First-principles data

B₂NP in Amm2, no. 38 by GFN1-xTB (tight binding) -> Hill-averaged shear modulus GH 76.74 GPa, Young's modulus (Voigt–Reuss–Hill average) 200.0 GPa, Voigt-Reuss-Hill Poisson ratio ν_VRH 0.303, longitudinal sound velocity vl (polycrystalline) 10.23 km/s, aggregate shear-wave velocity VS 5.441 km/s
vacancy-ordered double perovskite Rb2SnCl6 in Fm-3m, at 0.5 GPa by DFT (PBEsol) -> lowest zone-centre optic mode frequency (negative when imaginary) 28.92 cm^-1
Mg₈SnGe₃ in Pm-3m, no. 221 by PET-OMAD-S (machine-learned potential) -> bulk elastic modulus 47 GPa
Pd3Rh in Pm-3m by r2SCAN+rVV10 -> DOS within ~0.4 eV of EF 1.614 states/eV per atom, ΔE_mix vs. Fm-3m Pd and Fm-3m Rh 81.58 meV/atom
L12 LaSn3 in Pm-3m by r2SCAN meta-GGA -> atomic volume 27.6 Å3/atom [lab value: volume 27.17 Å³/atom (diffraction)]
Hf2CuAl in P4/mmm by PET-OMat-S (machine-learned potential) -> Hill-averaged shear modulus GH 45.04 GPa, Young's modulus (Voigt–Reuss–Hill average) 119.6 GPa, elastic stiffness coefficient c11 152.8 GPa, elastic stiffness coefficient c12 97.10 GPa, elastic stiffness coefficient c13 96.96 GPa, elastic stiffness coefficient c33 152.6 GPa
Pb3Se2Te in P-3m1 by HSE06 hybrid DFT -> calculated energy gap 0.84 eV
HfTi₂N₃ in I4/mmm, no. 139 by DFT (PBE) -> DOS within ~0.2 eV of EF 0.357 states/eV per atom
BeZn₂S₃ in P3m1, no. 156, +1% biaxial strain in the (10-10) plane by PET-OMat-S+D3(BJ) (machine-learned potential) -> atomic volume 17.8 Å3/atom
AlBNP in P3m1, no. 156, -1% uniaxial strain along [1-100] by PET-MAD-S 1.6+D3(BJ) (machine-learned potential) -> lowest zone-centre optic mode frequency (negative when imaginary) 196.5 cm^-1
Heusler ScPt₂In by vdW-DF-C09 -> DOS within ~0.2 eV of EF 0.453 states/eV per atom, average vF 7.542 10⁵ m/s
VTa₃N₄ in P-6m2, no. 187 by DFT-LDA (remark: doubtful: it includes the strain energy of another functional's geometry) -> ΔEf -1.53 eV/atom